Calculated properties

Na₃PS₄ (sodium thiophosphate) in No. 31 / r²SCAN+rVV10 / minimum principal piezoelectric strain coefficient for a field along the polar axis -28.3 pC/N / maximum shear piezoelectric coefficient 60.9 pC/N / maximum thickness-shear mode (TSM) coupling k² 28.0 %
SnBrF in No. 129 / r²SCAN / magnetic moment per atom 0.0 μB per atom
Rb₄V₂O₇ in No. 164 / G0W0 with spin-orbit coupling / calculated energy band gap 6.2 eV
SbSBr (antimony sulfobromide) in No. 62 / DD-r²SCANH with spin-orbit coupling / DD-r2SCANH minimum direct gap minus fundamental gap 0.13 eV
Tl3InCl4 in P4mm / r²SCAN+rVV10 / theoretical density 6.55 g/cm^3 / formation energy ΔEcp relative to the most competing phases 20 meV/atom / energy of cohesion 3.02 eV atom⁻¹
CsMgBr3 in P63/mmc / r²SCAN / calculated minimum direct energy gap 4.93 eV
La₃PdBr₃ in No. 214 / a learned potential, quasi-harmonic to first order, on a structure that the potential relaxed and DFT didn't / thermal expansion coefficient along the c axis at room temperature from a machine-learned potential 12.8 ppm/K
LuOCl (lutetium oxychloride) in No. 129 / r²SCAN / static k value 18
Au3TlGe in P4mm / r²SCAN / magnetic moment per atom 0.0 μB per atom
Sc₄Ru₇Ge₆ in No. 229 / PBEsol / average linear CTE at room temperature from full quasi-harmonic PBEsol calculations 9.7 ppm/K / fraction of the positive thermal expansion canceled by negative-Grüneisen modes at room temperature (PBEsol) 0.0 %
ThC3 in C2/m / r²SCAN / volume 17 Å³ per atom
Hf₂(CN₂)N₂ in No. 164 / r²SCAN / theoretical density 8.20 g/cm^3 / formation energy ΔEcp relative to the most competing phases -41 meV/atom / energy of cohesion 6.93 eV atom⁻¹
AsTeI in No. 160 / HSE06+D3, of the electrons alone, at long wavelengths / birefringence 1.092 / refractive index 3.830
Ag₃PS₄ (silver tetrathiophosphate) in No. 121 / r²SCAN / volume 22 Å³ per atom [lab value: Ag3PS4 (Pmn21): volume = 21.32 Å³/atom (diffraction)]
hexagonal gallium(III) phosphide / r²SCAN / calculated Kane energy parameter of the lowest vertical band-to-band transition 0.00 eV / calculated offset of the absorption edge above Eg 0.77 eV
Bi2ScO4I in P4/mmm / HSE06 / calculated energy band gap 2.3 eV